First-principles data

Crystal  Symmetry  Theory  Result  observed
intermetallic Pd4Cu2Au5  C2/m  r2SCAN  reflectivity for light of wavelength 450 nm 53 %; reflectivity for light of wavelength 550 nm 58 %; reflectivity for light of wavelength 633 nm 61 %; reflectivity for light of wavelength 650 nm 62 %  -
Zintl phase sodium thallide  -  r2SCAN  average volume per atom 26 Å^3/atom  volume 26.19 Å³/atom (diffraction)
RbNbMoO6  P3  r2SCAN  electron eff. mass (ab plane) 5.0 m_0  -
Ra3Si6O9N4  P3  r2SCAN shifted to the HSE06 gap  RI at 589 nm (polarization ⊥ c) 1.78; index of refraction for c-polarized light (589 nm) 1.77  -
FrRb3I4  Cmmm  r2SCAN+rVV10  average atomic basin volume of francium from Bader analysis 46.2 Å3; average atomic basin volume of rubidium from Bader analysis 31.5 Å3; average atomic basin volume of iodine from Bader analysis 64.5 Å3  -
intermetallic Pt2RhGa  Fmmm  r2SCAN  average Bader charge of Pt -0.44 e; average Bader charge of Rh -0.04 e; average Bader charge of Ga 0.92 e  -
yttrium cobalt germanide (YCoGe3)  I4mm  r2SCAN  minimum Co–Ge interatomic distance 2.23 Å; minimum Y–Ge interatomic distance 3.05 Å  -
InPSe2S2  C2  r2SCAN+rVV10  electron effective mass along [010] 0.70 m_0; conduction-band effective mass at 22° from the a axis 0.97 m_0; electron mass 22° off the ab-plane normal 1.1 m_0  -